{"compound": "TaMn4Ru", "space_group": "F-43m", "system": "-2% biaxial strain in the (111) plane", "method": "PBEsol", "remark": "without LO-TO splitting", "highest phonon wavenumber at q = 0 (without LO–TO splitting) [cm^-1]": 337}
{"compound": "tungstenite (tungsten disulfide)", "space_group": "P6_3/mmc", "lab value": "highest zone-centre phonon 438.3 cm⁻¹ (powder, 300 K, infrared reflectance)", "method": "HSE06+D3", "remark": "without LO-TO splitting", "highest phonon wavenumber at q = 0 (without LO–TO splitting) [cm^-1]": 460}
{"compound": "RuRhP", "space_group": "F-43m", "method": "SevenNet-l3i5 (machine-learned potential)", "remark": "without LO-TO splitting", "highest phonon wavenumber at q = 0 (without LO–TO splitting) [cm^-1]": 226}
{"compound": "stannite-type copper cadmium tin sulfide", "system": "ε_[001] = -1.2%, uniaxial", "method": "PBEsol", "remark": "without LO-TO splitting", "highest phonon wavenumber at q = 0 (without LO–TO splitting) [cm^-1]": 340}
{"compound": "LaNiCuGa", "space_group": "R3m", "system": "-1.5% uniaxial strain along [1-100]", "method": "r2SCAN", "remark": "without LO-TO splitting", "highest phonon wavenumber at q = 0 (without LO–TO splitting) [cm^-1]": 242}
{"compound": "V4Co4SiGe3", "space_group": "P-43m", "method": "PBEsol", "remark": "without LO-TO splitting", "highest phonon wavenumber at q = 0 (without LO–TO splitting) [cm^-1]": 383}
{"compound": "CrSnO4", "space_group": "P2_13", "system": "lattice fixed to that of WSnO4", "method": "r2SCAN", "remark": "without LO-TO splitting", "highest phonon wavenumber at q = 0 (without LO–TO splitting) [cm^-1]": 924}
{"compound": "MgHgSe2", "space_group": "P-4m2", "system": "+3.6% biaxial strain in the (001) plane, other dimensions held", "method": "WC", "remark": "without LO-TO splitting", "highest phonon wavenumber at q = 0 (without LO–TO splitting) [cm^-1]": 242}
{"compound": "Cu2Ge3S2Se3", "space_group": "R3m", "system": "at 0.5 GPa", "method": "PBEsol", "remark": "without LO-TO splitting", "highest phonon wavenumber at q = 0 (without LO–TO splitting) [cm^-1]": 240}
{"compound": "InGa3P2As2", "space_group": "Pm", "system": "lattice fixed to that of InGa3P2Sb2", "method": "PBEsol", "remark": "without LO-TO splitting", "highest phonon wavenumber at q = 0 (without LO–TO splitting) [cm^-1]": 295}
{"compound": "CaIn3", "space_group": "Fm-3m", "method": "PBEsol", "remark": "without LO-TO splitting", "highest phonon wavenumber at q = 0 (without LO–TO splitting) [cm^-1]": 157}
{"compound": "Ca2PdNiZn", "space_group": "Imm2", "system": "external pressure of 10 GPa", "method": "PET-MAD-S 1.6 (machine-learned potential)", "remark": "without LO-TO splitting", "highest phonon wavenumber at q = 0 (without LO–TO splitting) [cm^-1]": 265}
{"compound": "CsH2PO3S", "space_group": "Cm", "method": "MACE-MPA-0 (machine-learned potential)", "remark": "without LO-TO splitting", "highest phonon wavenumber at q = 0 (without LO–TO splitting) [cm^-1]": 2799}
{"compound": "SrRhGeSi2", "space_group": "I4mm", "method": "HSE06", "remark": "without LO-TO splitting", "highest phonon wavenumber at q = 0 (without LO–TO splitting) [cm^-1]": 343}
{"compound": "IrSF", "space_group": "P3m1", "system": "at 6 GPa", "method": "vdW-DF-C09", "remark": "without LO-TO splitting", "highest phonon wavenumber at q = 0 (without LO–TO splitting) [cm^-1]": 479}
{"compound": "Cs2RbMg3H9", "space_group": "R-3m", "system": "uniaxial strain ∥ [11-20]: -3%, transverse dimensions constant", "method": "PBEsol", "remark": "without LO-TO splitting", "highest phonon wavenumber at q = 0 (without LO–TO splitting) [cm^-1]": 1329}
{"compound": "LiSi2P3", "space_group": "Imm2", "system": "+2.25% shear deformation between [001] and [100]", "method": "r2SCAN", "remark": "without LO-TO splitting", "highest phonon wavenumber at q = 0 (without LO–TO splitting) [cm^-1]": 526}
{"compound": "Pb2TeSe4S2", "space_group": "C2", "method": "LDA", "remark": "without LO-TO splitting", "highest phonon wavenumber at q = 0 (without LO–TO splitting) [cm^-1]": 226}
{"compound": "Mg2GaPN4", "space_group": "Pmn2_1", "method": "PET-OMat-S (machine-learned potential)", "remark": "without LO-TO splitting", "highest phonon wavenumber at q = 0 (without LO–TO splitting) [cm^-1]": 897}
{"compound": "Ge2SeTe", "space_group": "I-42d", "method": "PBEsol", "remark": "without LO-TO splitting", "highest phonon wavenumber at q = 0 (without LO–TO splitting) [cm^-1]": 182}
{"compound": "LaRhPb3", "space_group": "I4mm", "method": "PET-OMAD-S (machine-learned potential)", "remark": "without LO-TO splitting", "highest phonon wavenumber at q = 0 (without LO–TO splitting) [cm^-1]": 200}
{"compound": "Mg2CdSc6Hg3", "space_group": "Cmmm", "method": "r2SCAN", "remark": "without LO-TO splitting", "highest phonon wavenumber at q = 0 (without LO–TO splitting) [cm^-1]": 282}
{"compound": "cubic strontium ferrate(IV)", "lab value": "highest zone-centre phonon 559 cm⁻¹ (cubic perovskite, 300 K, far-infrared ellipsometry)", "method": "HISS", "remark": "without LO-TO splitting", "highest phonon wavenumber at q = 0 (without LO–TO splitting) [cm^-1]": 553}
{"compound": "beryllium sulfide", "space_group": "P-3m1", "system": "(0001) in-plane biaxial strain of -1%", "method": "r²SCAN+D3(BJ)", "remark": "without LO-TO splitting", "highest phonon wavenumber at q = 0 (without LO–TO splitting) [cm^-1]": 621}